Calculated properties

Formula & Symmetry & System & Method & Remark & top zone-centre optical mode [cm^-1] & measured \\
\hline
In$_{2}$Ga$_{2}$As$_{3}$Sb & P3m1, trigonal & external pressure of 1 GPa & PBEsol & without LO-TO splitting & 249 & - \\
LaFe2Al & R-3m & - & PBEsol & without LO-TO splitting & 388 & - \\
YPb$_{2}$SbO$_{6}$ & C2/m, monoclinic & shear strain of +3% between the [001] and [010] directions & HSE06 & without LO-TO splitting & 752 & - \\
Hf5Pt3 & P-4m2 & +3% uniaxial strain along [001], other dimensions held & r²SCAN & without LO-TO splitting & 229 & - \\
LaLiSe₂ & P3̄m1 & - & PET-OMAD-S (machine-learned potential) & without LO-TO splitting & 293 & - \\
AlB$_{2}$P$_{2}$As & I$\bar{4}$m2, tetragonal & (100) in-plane biaxial strain of -1.5% & r²SCAN & without LO-TO splitting & 719 & - \\
FeGeN$_{2}$ & P6$_{3}$/mmc, hexagonal & - & PBEsol & without LO-TO splitting & 728 & - \\
NiSi & P213 & on the lattice of NiGe & HSE06 & without LO-TO splitting & 338 & NiSi (Pnma): highest zone-centre phonon 398 cm⁻¹ (film, Raman scattering at room temperature) \\
HfPt2Se4Te2 & P-3m1 & - & r2SCAN+rVV10 & without LO-TO splitting & 218 & - \\
CsKBiF$_{6}$ & P3m1, trigonal & - & r²SCAN & without LO-TO splitting & 469 & - \\
CuAl & Pm$\bar{3}$m, cubic & (001) in-plane biaxial strain of +2.4% & r²SCAN & without LO-TO splitting & 263 & - \\
ZnSiBi$_{2}$ & I$\bar{4}$2d, tetragonal & - & r²SCAN & without LO-TO splitting & 305 & - \\
Hf$_{2}$ZrRh & P4/mmm, tetragonal & - & PBEsol & without LO-TO splitting & 188 & - \\
Sr$_{3}$Lu$_{2}$Ag$_{2}$O$_{5}$Se$_{2}$ & I4/mmm, tetragonal & lattice parameters set to Sr$_{3}$Sc$_{2}$Ag$_{2}$O$_{5}$Se$_{2}$ values & PBEsol & without LO-TO splitting & 735 & - \\
Ag$_{2}$CuAsTe$_{4}$ & I$\bar{4}$, tetragonal & - & MACE-MPA-0 (machine-learned potential) & without LO-TO splitting & 176 & - \\
Li$_{2}$SnN$_{2}$ & P$\bar{3}$m1, trigonal & - & PBEsol & without LO-TO splitting & 572 & - \\
InGa$_{3}$P$_{3}$As & Amm2, orthorhombic & -1% [001] uniaxial strain & MACE-MPA-0+D3(BJ) (machine-learned potential) & without LO-TO splitting & 362 & - \\
rutile-type iridium oxide & - & - & PET-OMAD-S (machine-learned potential) & without LO-TO splitting & 772 & highest zone-centre phonon 752 cm⁻¹ (rutile, Raman scattering) \\
NbRh$_{2}$Pd & P4/mmm, tetragonal & - & PET-OMAD-S (machine-learned potential) & without LO-TO splitting & 214 & - \\
Ag$_{2}$ZnHfTe$_{4}$ & I$\bar{4}$2m, tetragonal & - & r²SCAN & without LO-TO splitting & 183 & - \\
Cr$_{4}$N & Cmmm, orthorhombic & external pressure of 7.5 GPa & r²SCAN & without LO-TO splitting & 648 & - \\
GaAlO$_{2}$ & R$\bar{3}$m, rhombohedral & +2.4% [1$\bar{1}$00] uniaxial strain, lateral dimensions fixed & PET-MAD-S 1.6 (machine-learned potential) & without LO-TO splitting & 759 & - \\
HgCd$_{6}$SeTe$_{6}$ & R3m, rhombohedral & - & PET-OMat-S+D3(BJ) (machine-learned potential) & without LO-TO splitting & 182 & - \\
Mg$_{5}$STe$_{4}$ & I$\bar{4}$, tetragonal & - & r²SCAN & without LO-TO splitting & 306 & - \\